Simulation summary

MS-PBEl predicts that a Ca dopant on a Sc site (site 2 of 2) in ScInN2 (P3m1, #156) (on 1 of 8 sublattice sites) has a calculated widest band gap in the vicinity of the Fermi level of 1.135 eV and a calculated HOMO-LUMO gap of 0.000 eV.
r²SCAN+D4 gives MgCdZn2O4 (P2/m, #10) a calculated widest band gap in the vicinity of the Fermi level of 1.279 eV and a calculated HOMO-LUMO gap of 1.279 eV.
r2SCAN gives Sc4GaAl3N8 (Cm, #8) a calculated widest band gap in the vicinity of the Fermi level of 2.998 eV and a calculated HOMO-LUMO gap of 2.998 eV.
HSE06 predicts that a Sc dopant on a Ga site (site 2 of 2) in SrGa4O7 (C2/c, #15) (on 1 of 8 sublattice sites) has a calculated widest band gap in the vicinity of the Fermi level of 4.463 eV and a calculated HOMO-LUMO gap of 4.463 eV.
HSE06 gives a Se dopant on a Sb site in InAl4PSb4 (I-4, #82) (on 1 of 12 sublattice sites) a calculated widest band gap in the vicinity of the Fermi level of 1.686 eV and a calculated HOMO-LUMO gap of 0.000 eV.
PBEsol predicts that a neutral Al-site vacancy (next to 2 N) in Ga2Al2NP3 (P1, #1) (32 atoms per supercell) has a calculated widest band gap in the vicinity of the Fermi level of 0.862 eV and a calculated HOMO-LUMO gap of 0.000 eV.
HSE06 predicts that Li17CoO18 (R3m, #160) (far configuration) (remark: doubtful: two programs disagree under PBEsol) has a calculated widest band gap in the vicinity of the Fermi level of 1.369 eV, a highest spin moment of any atom of 3.169 μB and an energy change ΔE on forming the pair from isolated defects of -3.001 eV.
HSE06 predicts that Mg substituting for Al in InAlAs2 (P3m1) (1 in 9) has a calculated widest band gap in the vicinity of the Fermi level of 1.314 eV and a calculated HOMO-LUMO gap of 0.000 eV.
HSE06 gives a neutral N-site vacancy (site 4 of 6) in BaWN3 (P1, #1) (30 atoms per supercell) a calculated widest band gap in the vicinity of the Fermi level of 1.351 eV and a calculated HOMO-LUMO gap of 0.000 eV.
HSE06 predicts that Cs4AuH3 (Pmmm, #47) has a calculated widest band gap in the vicinity of the Fermi level of 2.439 eV and a calculated HOMO-LUMO gap of 2.439 eV.
rev-vdW-DF2 gives a neutral Ge-on-Si antisite (site 4 of 5) in GeSi11 (P31m) (36-atom cell) a calculated widest band gap in the vicinity of the Fermi level of 0.582 eV and a calculated HOMO-LUMO gap of 0.582 eV.
DD-r²SCANH gives BeP2 (beryllium diphosphide) (C2/c, #15) a calculated widest band gap in the vicinity of the Fermi level of 1.653 eV and a calculated HOMO-LUMO gap of 1.653 eV.
optB88-vdW predicts that a neutral Te interstitial in CsLuTe2 (R-3m) (28-atom cell) has a calculated widest band gap in the vicinity of the Fermi level of 1.547 eV and a calculated HOMO-LUMO gap of 1.547 eV.
When undoped V2O5 (Pmmn) is measured, the optical gap is 2.31 eV (powder, diffuse reflectance). r²SCAN+rVV10 gives a Co dopant on a vanadium site in B-vanadia (on 1 of 8 sublattice sites) a calculated widest band gap in the vicinity of the Fermi level of 0.554 eV and a calculated HOMO-LUMO gap of 0.554 eV.
HSE06 gives Sc5In3N8 (P2/m, #10) a calculated widest band gap in the vicinity of the Fermi level of 1.988 eV and a calculated HOMO-LUMO gap of 1.988 eV.
HSE06 gives a Na dopant on an In site in CdIn2O4 (cadmium indate) (I41/amd, #141) (on 1 of 8 sublattice sites) a calculated widest band gap in the vicinity of the Fermi level of 0.842 eV, a calculated HOMO-LUMO gap of 0.814 eV, a net spin magnetisation per cell of 2 μB and a highest spin moment of any atom of 0.480 μB.
HSE06 predicts that a Ge dopant on a P site in In5NP4 (I-4, #82) (on 1 of 16 sublattice sites) has a calculated widest band gap in the vicinity of the Fermi level of 0.544 eV and a calculated HOMO-LUMO gap of 0.000 eV.
LDA gives a S dopant on a N site (5-fold site) in Ca7Mg2N6 (C2/m, #12) (on 1 of 12 sublattice sites) a calculated widest band gap in the vicinity of the Fermi level of 1.039 eV and a calculated HOMO-LUMO gap of 0.000 eV.
HISS predicts that Ga2S2Te (I41md, #109) has a calculated widest band gap in the vicinity of the Fermi level of 3.377 eV and a calculated HOMO-LUMO gap of 3.377 eV.
HISS predicts that a neutral native Ir interstitial in Mg2IrInO6 (R3, #146) (40 atoms per supercell) (remark: not the ground state; doubtful) has a calculated widest band gap in the vicinity of the Fermi level of 1.323 eV.
rev-vdW-DF2+U gives In2GaAl5As8 (Pm, #6) a calculated widest band gap in the vicinity of the Fermi level of 0.816 eV and a calculated HOMO-LUMO gap of 0.816 eV.
BEEF-vdW predicts that ThTl2F6 (P-62m) has a calculated widest band gap in the vicinity of the Fermi level of 4.032 eV and a calculated HOMO-LUMO gap of 4.032 eV.
PBEsol gives a Ga dopant on an In site in Sc2InN3 (P2/m, #10) (on 1 of 4 sublattice sites) a calculated widest band gap in the vicinity of the Fermi level of 0.746 eV and a calculated HOMO-LUMO gap of 0.746 eV.
DD-r²SCANH gives neutral interstitial Li in Mg4HfSnO8 (F-43m, #216) (28 atoms per supercell) a calculated widest band gap in the vicinity of the Fermi level of 3.948 eV and a calculated HOMO-LUMO gap of 0.000 eV.